vdW-DF2 predicts that SnBiSe3 (space group R-3) (+0.8% biaxial strain in the (0001) plane) has a cell volume per atom of 33.8 Å^3/atom. MS-B86bl gives Ca2CoPO6 (space group Fm-3m, no. 225) a cell volume per atom of 10.2 Å^3/atom. GGA-PBEsol gives Sr2ZrTiO6 (space group P4/mmm, no. 123) a cell volume per atom of 13.0 Å^3/atom. HSE12 predicts that MgCdCu3Sn (space group P6_3mc, no. 186) has a cell volume per atom of 16.6 Å^3/atom. HSE predicts that SnSi8C (space group R3m, no. 160) has a cell volume per atom of 19.3 Å^3/atom. PET-OMat-S (machine-learned potential) predicts that Pt3Zn7 (space group Amm2, no. 38) has a cell volume per atom of 14.8 Å^3/atom. When Nb2O5 (C2/c) is measured, the volume is 11.91 Å³/atom (diffraction). PET-MAD-S 1.6+D3(BJ) (machine-learned potential) predicts that Nb2O5 (space group P-1, no. 2) (remark: doubtful: a label or description may not fit the structure that was computed) has a cell volume per atom of 13.5 Å^3/atom. In the lab, C12H10CuN12 (P-1) shows a volume of 10.92 Å³/atom (293 K, diffraction). rVV10 gives C12H10CuN12 (space group P-1, no. 2) a cell volume per atom of 10.5 Å^3/atom. rev-vdW-DF2 predicts that TiSnS2Se2 (space group P-3m1, no. 164) has a cell volume per atom of 22.6 Å^3/atom. GGA-PBEsol gives VPt4Si5 (space group P3m1, no. 156) (+0.8% biaxial strain in the (0001) plane) a cell volume per atom of 16.1 Å^3/atom. HSE predicts that YPdAu4 (space group R3m, no. 160) has a cell volume per atom of 19.0 Å^3/atom. HSE predicts that MgCdHg2Se4 (space group I-42m, no. 121) (+2% biaxial strain in the (110) plane) has a cell volume per atom of 29.2 Å^3/atom. optPBE-vdW gives Mn6Ga2C (space group Fm-3m, no. 225) a cell volume per atom of 11.7 Å^3/atom. SevenNet-l3i5 (machine-learned potential) predicts that SrY2Cl8 (space group P4/mmm, no. 123) has a cell volume per atom of 27.7 Å^3/atom. vdW-DF-cx gives Ba2SrI6 (space group P-62m, no. 189) (-1.6% uniaxial strain along [11-20]) a cell volume per atom of 38.9 Å^3/atom. SevenNet-0 (machine-learned potential) gives Be2Zn3Se3Te2 (space group R3m, no. 160) a cell volume per atom of 23.2 Å^3/atom.